Simulation summary

| compound | symmetry | theory | K$_0$ [GPa] | measured |
|---|---|---|---|---|
| Li3Rh4AgCd4Sn4 | P-43m | r2SCAN+rVV10 | 115 | - |
| Y$_2$Zn$_{16}$Al | R3m | r²SCAN | 96 | - |
| Ba$_2$Hg$_5$In | Pmmn | r²SCAN | 32 | - |
| BaCuP | P6$_3$/mmc | r²SCAN | 63 | - |
| ZrVSi | Pnma | r²SCAN | 146 | - |
| CsCuMoS$_4$ | I-4 | r²SCAN | 18 | - |
| Y$_2$Os$_3$BeSi$_4$ | P-4m2 | r²SCAN | 160 | - |
| LaLuSiO$_5$ | P2$_1$/c | r²SCAN | 107 | - |
| In$_2$Ta$_3$S$_6$ | R32 | r2SCAN+rVV10 | 40 | - |
| ScTaW₂C₄ | #59 | r²SCAN | 320 | - |
| Cu$_2$Ti$_5$O$_{12}$ | P2$_1$/c | r2SCAN+U | 201 | - |
| Ca$_6$Ni$_{16}$Si$_7$ | R3m | r²SCAN | 118 | - |
| Co$_2$GeO$_6$ | P4$_2$/mnm | r²SCAN | 264 | - |
| InTe (indium(II) telluride) | P6$_3$/mmc | r²SCAN | 16 | InTe (I4/mcm): bulk modulus = 28.7 GPa (high-pressure diffraction) |
| PrWN₃ | #62 | r²SCAN | 254 | - |
| Ba$_3$O(TeO$_3$)$_2$ | C2/c | r²SCAN | 34 | - |
| B$_5$C$_6$N$_5$ | P-6m2 | r2SCAN+rVV10 | 153 | - |
| Sr27O26Te | Fm-3m | r²SCAN | 86 | - |
| BeZr$_2$SiTe$_2$ | P-4m2 | r²SCAN | 38 | - |
| NaLi$_3$Mg$_4$Sb$_4$ | P-43m | r2SCAN+rVV10 | 40 | - |
| PbZr$_2$O$_6$ | P2$_1$/c | r²SCAN | 167 | - |
| CaTiO$_3$ (calcium titanium trioxide) | R-3 | r²SCAN | 150 | CaTiO3 (orthorhombic perovskite, Pnma): bulk modulus = 170.9 GPa (single crystal, single-crystal XRD equation of state) |
| BaCu$_2$Si | P6$_3$/mmc | r²SCAN | 65 | - |
| ZnFe$_2$(SeO$_4$)$_4$ | P-1 | r2SCAN+U | 23 | - |